Computed values

formula  space group  experiment  functional  volume [Å³/atom]
Ag1 Ir3  Pm3̄m  -  LAK  15.6
Cd1 O4 Sn1 Zn1  Pmc2₁  -  MACE-MPA-0 (machine-learned potential)  12.5
C1 In1  P6₃/mmc  -  DFT-PBEsol  15.9
Ba4H3FCl4  I-42m  -  DFT-PBE  23.9
Al4 Co1 Ru1  R3̄m  -  DFT-PBE  16.0
ferroelectric LiTaO3  R3c  volume = 10.57 Å³/atom (293 K, diffraction)  DFT-PBEsol  10.5
Ir1 Nb1 Ta2  Fm3̄m  -  DFT-r2SCAN  16.7
petedunnite (CaZnSi₂O₆)  C2/c  volume = 11.10 Å³/atom (298 K, diffraction)  rigid-ion Morse (force field)  11.1
brookite (titania)  -  volume = 10.72 Å³/atom (diffraction)  DFT-PBEsol  10.7
ZB gallium(III) arsenide  -  volume = 22.59 Å³/atom (diffraction)  DFT-PBE  24.0
vacancy-ordered double perovskite rubidium hexaiodoplatinate  -  volume = 39.20 Å³/atom (diffraction)  PET-MAD-S 1.6 (machine-learned potential)  40.5
GaS  R-3m  GaS (P63/mmc): volume = 21.57 Å³/atom (diffraction)  PBE+D3(BJ)  21.8